Computed values

strontium magnesium antimonide Sr2MgSb2 (Cmc21), -1.6% uniaxial strain along [001] by HSE => unit cell dimension a 4.785 Å, lattice constant b 17.94 Å, unit-cell edge length c 7.903 Å, mass per unit volume 4.338 g/cc, avg. NN distance rNN 3.051 Å, minimum first-shell distance around Sb 2.841 Å
ordered Hf0.5Ti0.5Se2 (P2/m) by r2SCAN+D3(BJ) => unit cell dimension a 6.113 Å, lattice constant b 3.653 Å, unit-cell edge length c 6.327 Å, mass per unit volume 6.372 g/cc, avg. NN distance rNN 2.585 Å, β (conventional cell) 90.04 deg
Al4SiC4 (P63mc), -0.75% biaxial strain in the (0001) plane by HSE => unit cell dimension a 3.246 Å, unit-cell edge length c 21.71 Å, mass per unit volume 3.085 g/cc, avg. NN distance rNN 1.930 Å, minimum first-shell distance around C 1.860 Å, d_max from C to its first coordination shell 2.132 Å; vs measured: unstrained Al4SiC4 (hexagonal, P63mc): density = 3.03 g/cm³; unstrained Al4SiC4 (hexagonal, P63mc): a = 3.28, c = 21.7 Å (X-ray diffraction)
intermetallic LiTaIrAl (F-43m), at 4 GPa by r²SCAN => unit cell dimension a 6.087 Å, mass per unit volume 11.99 g/cc, avg. NN distance rNN 2.636 Å, minimum first-shell distance around Li 2.636 Å, d_max from Li to its first coordination shell 2.636 Å, relative volume variation -1.985 %
ordered BaSe0.75Te0.25 (I4/mmm), +0.5% uniaxial strain along [110] by r²SCAN => unit cell dimension a 6.776 Å, unit-cell edge length c 13.49 Å, mass per unit volume 4.901 g/cc, avg. NN distance rNN 3.332 Å, minimum first-shell distance around Ba 3.259 Å, d_max from Ba to its first coordination shell 3.485 Å
ZrGeO4 (zirconium orthogermanate) (I41/amd), -0.5% biaxial strain in the (001) plane by r²SCAN => unit cell dimension a 6.679 Å, unit-cell edge length c 6.297 Å, mass per unit volume 5.388 g/cc, avg. NN distance rNN 1.804 Å, minimum first-shell distance around Ge 1.741 Å, d_max from Ge to its first coordination shell 1.741 Å; vs measured: unstrained ZrGeO4 (I41/amd): a = 6.694, c = 6.265 Å (powder, X-ray diffraction)
V4AlC2P (P-6m2) by r²SCAN => unit cell dimension a 2.975 Å, unit-cell edge length c 11.96 Å, mass per unit volume 5.177 g/cc, avg. NN distance rNN 2.162 Å
CaWO4 (I41/a) by r²SCAN => unit cell dimension a 5.243 Å, unit-cell edge length c 11.34 Å, mass per unit volume 6.136 g/cc, avg. NN distance rNN 1.897 Å, average distance from Ca to its 8 nearest neighbors 2.453 Å; vs measured: a = 5.25, c = 11.39 Å (scheelite), density = 6.1 g/cm³ (scheelite, specific gravity)
tantalum aluminum silicide TaAlSi (P3212) by r²SCAN => unit cell dimension a 4.873 Å, unit-cell edge length c 6.742 Å, mass per unit volume 8.480 g/cc, avg. NN distance rNN 2.646 Å
ordered Si0.5Ge0.5 (P-6m2) by r²SCAN => unit cell dimension a 3.910 Å, unit-cell edge length c 12.93 Å, mass per unit volume 3.909 g/cc, avg. NN distance rNN 2.399 Å
cerium iron germanide CeFeGe3 (I4mm) by r²SCAN => unit cell dimension a 4.261 Å, unit-cell edge length c 9.888 Å, mass per unit volume 7.654 g/cc, avg. NN distance rNN 2.432 Å, minimum first-shell distance around Fe 2.240 Å, d_max from Fe to its first coordination shell 2.311 Å; vs measured: a = 4.337 Å (BaNiSn3 type)
hafnium gallium carbide Hf2GaC (R-3m) by r²SCAN => unit cell dimension a 3.279 Å, unit-cell edge length c 20.78 Å, mass per unit volume 11.30 g/cc, avg. NN distance rNN 2.429 Å
In2AlAsSb2 (P3m1) by r²SCAN => unit cell dimension a 4.437 Å, unit-cell edge length c 21.78 Å, mass per unit volume 5.142 g/cc, avg. NN distance rNN 2.668 Å, minimum first-shell distance around In 2.650 Å, d_max from In to its first coordination shell 2.836 Å
In2O3 (Pbcn) by r²SCAN => unit cell dimension a 7.974 Å, lattice constant b 5.516 Å, unit-cell edge length c 5.611 Å, mass per unit volume 7.471 g/cc, avg. NN distance rNN 2.142 Å, minimum first-shell distance around O 2.135 Å; vs measured: a = 7.929, b = 5.482, c = 5.59 Å (powder, on the paper's own axes); In2O3 (bixbyite, Ia-3): density = 7.12 g/cm³ (theoretical density from X-ray cell)
1T-stannic selenide, -1.5% biaxial strain in the (0001) plane by r2SCAN+D3(BJ) => unit cell dimension a 3.769 Å, unit-cell edge length c 6.299 Å, mass per unit volume 5.930 g/cc, avg. NN distance rNN 2.697 Å, minimum first-shell distance around Se 2.697 Å, d_max from Se to its first coordination shell 2.697 Å; vs measured: unstrained SnSe2 (P-3m1): a = 3.811, c = 6.137 Å (powder X-ray diffraction); unstrained SnSe2 (trigonal, P-3m1): density = 6.01 g/cm³
Ga2SbS (C2/m) by GGA-PBEsol => unit cell dimension a 6.532 Å, lattice constant b 3.764 Å, unit-cell edge length c 6.952 Å, mass per unit volume 6.006 g/cc, avg. NN distance rNN 2.682 Å, average distance from S to its 6 nearest neighbors 2.637 Å
ordered In0.25Ga0.75Te0.5S0.5 (P3m1) by r2SCAN+D3(BJ) => unit cell dimension a 3.892 Å, unit-cell edge length c 16.41 Å, mass per unit volume 4.964 g/cc, avg. NN distance rNN 2.515 Å, minimum first-shell distance around S 2.426 Å, d_max from S to its first coordination shell 2.429 Å
cesium indium bromide CsInBr2 (R-3m) by r²SCAN => unit cell dimension a 4.955 Å, unit-cell edge length c 23.92 Å, mass per unit volume 3.991 g/cc, avg. NN distance rNN 3.432 Å, minimum first-shell distance around In 3.373 Å, d_max from In to its first coordination shell 3.373 Å
K3F2Cl (Immm) by r²SCAN => unit cell dimension a 4.081 Å, lattice constant b 5.204 Å, unit-cell edge length c 13.44 Å, mass per unit volume 2.219 g/cc, avg. NN distance rNN 2.681 Å, average distance from Cl to its 8 nearest neighbors 3.306 Å
intermetallic Ti3Mn2Fe (P4/mmm) by GGA-PBEsol => unit cell dimension a 2.933 Å, unit-cell edge length c 8.817 Å, mass per unit volume 6.773 g/cc, avg. NN distance rNN 2.541 Å, minimum first-shell distance around Fe 2.539 Å, d_max from Fe to its first coordination shell 2.539 Å
NbS2 (R-3m), at 1 GPa by r2SCAN+D3(BJ) => unit cell dimension a 3.357 Å, unit-cell edge length c 17.84 Å, mass per unit volume 4.493 g/cc, avg. NN distance rNN 2.468 Å, minimum first-shell distance around S 2.468 Å, d_max from S to its first coordination shell 2.468 Å; vs measured: NbS2 (phase not stated) at ambient pressure: density = 4.4 g/cm³
Cd3HgS4 (P3m1) by r²SCAN => unit cell dimension a 4.173 Å, unit-cell edge length c 13.56 Å, mass per unit volume 5.409 g/cc, avg. NN distance rNN 2.548 Å
GeC (P-6m2) by r²SCAN => unit cell dimension a 3.220 Å, unit-cell edge length c 10.82 Å, mass per unit volume 5.784 g/cc, avg. NN distance rNN 1.885 Å, minimum first-shell distance around C 1.613 Å, d_max from C to its first coordination shell 1.980 Å
Mg4ZnO5 (I4/mmm), +2.4% biaxial strain in the (001) plane by r²SCAN => unit cell dimension a 3.051 Å, unit-cell edge length c 20.72 Å, mass per unit volume 4.175 g/cc, avg. NN distance rNN 2.066 Å, minimum first-shell distance around O 2.059 Å, d_max from O to its first coordination shell 2.158 Å
intermetallic Hf4PtPd (P4/mmm), +2.4% uniaxial strain along [001] by r²SCAN => unit cell dimension a 3.261 Å, unit-cell edge length c 10.95 Å, mass per unit volume 14.49 g/cc, avg. NN distance rNN 2.878 Å, minimum first-shell distance around Pd 2.889 Å, d_max from Pd to its first coordination shell 2.889 Å
intermetallic CrRh (Pmma), at 6 GPa by r²SCAN => unit cell dimension a 4.130 Å, lattice constant b 2.622 Å, unit-cell edge length c 4.547 Å, mass per unit volume 10.45 g/cc, avg. NN distance rNN 2.537 Å, minimum first-shell distance around Cr 2.531 Å
CsLaSTe (R3m) by r²SCAN => unit cell dimension a 4.529 Å, unit-cell edge length c 25.64 Å, mass per unit volume 4.720 g/cc, avg. NN distance rNN 3.199 Å
WZnAl2 (I-4m2), at 15 GPa by r²SCAN => unit cell dimension a 3.609 Å, unit-cell edge length c 8.226 Å, mass per unit volume 9.399 g/cc, avg. NN distance rNN 2.552 Å, minimum first-shell distance around Zn 2.552 Å, d_max from Zn to its first coordination shell 2.736 Å
Lu2BiSbO6 (R3), -0.5% biaxial strain in the (0001) plane by GGA-PBEsol => unit cell dimension a 5.935 Å, unit-cell edge length c 14.95 Å, mass per unit volume 8.488 g/cc, avg. NN distance rNN 2.116 Å, minimum first-shell distance around Sb 2.071 Å, d_max from Sb to its first coordination shell 2.071 Å
chalcopyrite-ordered GaAs0.5Sb0.5 by HSE => unit cell dimension a 5.915 Å, unit-cell edge length c 11.79 Å, mass per unit volume 5.414 g/cc, avg. NN distance rNN 2.520 Å, average distance from As to its 4 nearest neighbors 2.478 Å
HfO2 (P42/nmc) by r²SCAN => unit cell dimension a 3.577 Å, unit-cell edge length c 5.203 Å, mass per unit volume 10.50 g/cc, avg. NN distance rNN 2.059 Å, average distance from Hf to its 4 nearest neighbors 2.059 Å; vs measured: HfO2 (tetragonal, P42/nmc): density = 10 g/cm³
rubidium copper gold carbide Rb2CuAuC4 (Pmmm) by HSE => unit cell dimension a 4.937 Å, lattice constant b 5.176 Å, unit-cell edge length c 8.438 Å, mass per unit volume 3.692 g/cc, avg. NN distance rNN 1.927 Å, minimum first-shell distance around C 1.234 Å